Calculated properties

We ran HSE06 on Cl substituting for S in CsYbS2 [P63/mmc] (1 in 16) and found that its energy of substitution is -2.42 eV.

We ran r²SCAN on a cadmium atom occupying a lanthanum lattice site in Ba2LaTaO6 [R-3, No. 148] (1 out of 4) and found that its lattice parameter a is 6.098 Å, its unit cell dimension c is 14.78 Å, its average bond length at the dopant site (6 nearest neighbors) is 2.303 Å and its atomic volume change ΔΩ/Ω0 is -2.050 %.

We ran MACE-MPA-0+D3(BJ) (machine-learned potential) on a neutral sulfur vacancy (site 2 of 8) in Hg3Zn5S8 [Pm, No. 6] (32-site supercell, all Δμ = 0 relative to the elemental phases) and found that its formation energy is 1.33 eV.

We ran PBEsol+DMFT on Co2AgCu2 [P3m1, No. 156] and found that its long-time d-shell moment in the paramagnet (maximum over sites) is 1.164 μ_B and its maximum instantaneous local moment of a d shell is 1.726 μ_B.

We ran PBEsol on a technetium atom occupying a manganese lattice site in a sheet of Mn2NiO8 (1 out of 6) (remark: doubtful) and found that its electron affinity χ is 7.20 eV.

We ran PBEsol+D3 on Cd2Zn3S2Te3 [R3m, No. 160] and found that its calculated HOMO-LUMO gap is 0.168 eV.

When a palladium atom occupying a nickel lattice site in Rb2Co2NiS4 [Fmmm, No. 69] (1 out of 4) is calculated with r²SCAN, the energy of substitution is 0.15 eV.

When a neutral cadmium vacancy (site 4 of 4) in Mg3Cd4S6Se [Cm, No. 8] (28 atoms/cell) is calculated with LDA (remark: doubtful: the moment doesn't fit the electron count, so bands are partly filled on this k-mesh), the net magnetic moment of the simulation cell (spin only) is 1.446 μ_B and the largest on-site spin moment is 0.246 μ_B.

When AgGaSe2 (silver gallium diselenide) [P-4m2, No. 115] is calculated with HSE06, the calculated max. energy gap near EF is 0.927 eV and the calculated HOMO-LUMO gap is 0.927 eV. In experiments on AgGaSe2 (I-42d), the band gap is 1.7 eV (optical absorption edge).

We ran r2SCAN+D3(BJ) on Hf substituting for Y (next to 1 Cl) in Y2I2Cl [C2/m] (1 in 12) and found that its lattice parameter a is 17.28 Å, its lattice constant b is 3.966 Å, its unit cell dimension c is 12.03 Å, its mean shortest interatomic distance from the doping site is 2.586 Å and its atomic volume change ΔΩ/Ω0 is -1.075 %.

We ran r²SCAN on a (101) slab of TaCo5Al4 [P4/mmm, No. 123] (8.2 Å thick film) and found that its specific surface energy is 2.71 J/m^2.

We ran PET-OMAD-S (machine-learned potential) on a (10-10) slab of Zr2Ge [P-62m, No. 189] (19.2 Å thick film) and found that its specific surface energy is 1.82 J/m^2.

We ran r²SCAN on a (0001) slab of Hf3ZrIn3 [P6_3/m, No. 176] (5.0 Å thick film) and found that its work function Φ is 4.05 eV.

We ran PBEsol on a (110) slab of IrRh4 [I4/m, No. 87] (8.5 Å thick film) and found that its specific surface energy is 3.03 J/m^2.

We ran r²SCAN on a neutral interstitial boron atom in Ti2Hf2MoC5 [R-3m, No. 166] (40-site supercell, all Δμ = 0 relative to the elemental phases) and found that its formation energy is 2.48 eV.

We ran LDA on O substituting for F in KSnF3 [R-3] (8.33% O) and found that its net magnetic moment of the simulation cell (spin only) is 1 μ_B and its largest on-site spin moment is 0.253 μ_B.

We ran HISS on the (101) surface of MoCuAl4 [P4/mmm] (16.9 Å film) and found that its work function Φ is 4.34 eV.

When Al substituting for Ge (site 3 of 3) in Ca2TaPt3Ge4 [C222] (1 in 12) is calculated with HSE06, the energy of substitution is 0.74 eV.

We ran LDA on a neutral Se-on-Te antisite (site 1 of 4) in Mo2VSe2Te4 [P3m1] (36-atom cell) (remark: doubtful: the moment doesn't fit the electron count, so bands are partly filled on this k-mesh) and found that its net magnetic moment of the simulation cell (spin only) is 2.929 μ_B and its largest on-site spin moment is 0.739 μ_B.

We ran r²SCAN on a gallium atom occupying a tin lattice site in SnTiO3 [P-1, No. 2] (1 out of 6) and found that its net magnetic moment of the simulation cell (spin only) is 1 μ_B and its largest on-site spin moment is 0.163 μ_B.

We ran SG4 on a (11-20) slab of Ba2AgCu [R3m, No. 160] (9.2 Å thick film) (remark: doubtful: it includes the strain energy of another functional's geometry) and found that its specific surface energy is 0.54 J/m^2.

When BaSrCaTaO6 [Cm, No. 8] is calculated with r²SCAN, the average distance from Ba to its 12 nearest neighbors is 3.003 Å and the average distance from Sr to its 12 nearest neighbors is 2.993 Å.

We ran r²SCAN on the (110) surface of Sc5Ni4Zn [P4/mmm] (8.9 Å film) and found that its density of states within about 0.2 eV of the Fermi energy is 0.711 states/eV per atom.

We ran LAK on RbAg3Br6 [P1, No. 1] (remark: doubtful: it includes the strain energy of another functional's geometry) and found that its ΔHf is -0.88 eV per atom.